Simulation summary

Calculations on CaAgSb (calcium silver antimonide) in Pnma (+0.5% biaxial strain in the (001) plane) with hybrid DFT (HSE06) yield a largest Sb–ligand distance in the first coordination shell of 3.307 Å and a lattice strain Δd/d0 of the (001) planes of -0.406 %.

Calculations on Cs2La2TeSe3 in P3m1 with DFT (r2SCAN) yield a harmonic mean of the directional hole effective masses of 0.784 mₑ, an isotropic shear modulus μ (Hill approximation) of 17.50 GPa, an E_VRH of 44.29 GPa, a C11 of 55.43 GPa and a C12 of 20.87 GPa.

With TASK, we obtain for the Sc-Fe-Co compound Sc2FeCo3 in R-3m a net magnetization of 0.8 μB per atom.

With DFT (r2SCAN), we obtain for K2PbSnGeTe4 in Cm an absorption edge at α = 10 μm⁻¹ of 1.411 eV, a reflectivity at 589 nm of 34.74 %, a n(589 nm) of 3.383, a n(193 nm) of 1.090 and a k at 193 nm of 1.633.

Calculations on Hf3Ta2TiN6 (hafnium tantalum titanium nitride) in P3m1 with AM05 yield a calculated band gap of 0.0 eV.

Calculations on C4H6Cl10Ge4 in P-1 (+1% uniaxial strain along [010], other dimensions held) with HISS yield a calculated minimum direct band gap of 6.019 eV.

Calculations on RbNiO6I in P312 with DD-RSH-CAM yield a calculated minimum direct band gap of 4.732 eV and a median of the optical transition energies of 8.482 eV.

Calculations on TiMo3Se6Te2 in Imm2 with rev-vdW-DF2 yield a V/N of 22 Å3/atom.

Calculations on NpOs2Si2 (neptunium osmium silicide) in I4/mmm with DFT-PBEsol yield a bulk modulus B0 of 194 GPa.

With WC, we obtain for chromous sulfide in P63/mmc a net magnetization of 0.0 μB per atom.

Calculations on InAlSe3 in Cmc21 with vdW-DF-cx yield a CBM effective mass of 0.17 mₑ.

Calculations on LiScTaCoCu2Al3 in Pm (+0.8% biaxial strain in the (001) plane) with DFT (r2SCAN) yield a largest Li–ligand distance in the first coordination shell of 3.013 Å and a lattice strain Δd/d0 of the (001) planes of -0.800 %.

Calculations on C38H52N2Se2 in P-1 with MACE-MPA-0+D3(BJ) (machine-learned potential) yield a V/N of 10 Å3/atom.

Calculations on rock-salt zinc monoxide in Fm-3m (+1.5% uniaxial strain along [001]) with sX-LDA yield a calculated minimum direct band gap of 3.706 eV. Experiment gives unstrained ZnO (wurtzite, P63mc) a band gap of 3.37 eV.

With DFT-PBEsol, we obtain for nickel sulphide in Cmc21 a V/N of 15 Å3/atom. Experimentally, NiS (R3m) has a volume of 13.96 Å³/atom (diffraction).

Calculations on Sc2FeZn4Ge2 (scandium iron zinc germanide) in I4/mmm with HISS yield a net magnetization of 0.3 μB per atom.

With DFT (r2SCAN), we obtain for NaZnAsO4 in I-4 a V/N of 14 Å3/atom.

With DFT (LDA), we obtain for La2Co4GeSb3 in P-4m2 a D(E) averaged from about 0.2 eV below to about 0.2 eV above EF of 0.740 states/eV per atom, a degree of spin polarisation around EF of -1.86 % and a largest atomic spin magnetic moment of 0.790 Bohr magnetons.

Calculations on ordered YTe0.5S0.5 in R3m with DFT (LDA) yield a polycrystalline longitudinal elastic wave velocity vl of 5.205 km/s, a shear sound speed (polycrystalline) of 2.998 km/s and a Debye temperature from elastic constants of 346.9 K.

With AM05, we obtain for CrIr3 in Pm-3m a V/N of 13 Å3/atom.

Calculations on the Ca-Cu-Zn compound Ca4Cu3Zn in Pmm2 with DFT (LDA) (remark: doubtful: it includes the strain energy of another functional's geometry) yield a heat of formation of -0.1 eV atom⁻¹.

With DFT (r2SCAN), we obtain for AgCu2S2O10 in C2/m (-2% uniaxial strain along [010]) an a-axis length of 7.465 Å, a length of lattice vector b of 6.410 Å, a unit-cell edge length c of 8.118 Å, a D_calc of 4.284 g/cc, an average nearest-neighbor distance of 1.567 Å and a d_min(S–first shell) of 1.455 Å.

With r²SCAN+rVV10, we obtain for ordered Sn0.625Ge0.375O in P4mm (+1.5% biaxial strain in the (001) plane) a strain energy of 4.273 meV per atom and an average in-plane normal stress (+ tensile, − compressive) of 3.003 GPa.

Calculations on Al2Se3S2 in Cm (+2% uniaxial strain along [010]) with DFT (r2SCAN) yield a harmonic mean of the directional hole effective masses of 3.345 mₑ, a strain energy of 2.781 meV per atom and an axial stress under uniaxial loading (tensile positive) of 1.919 GPa.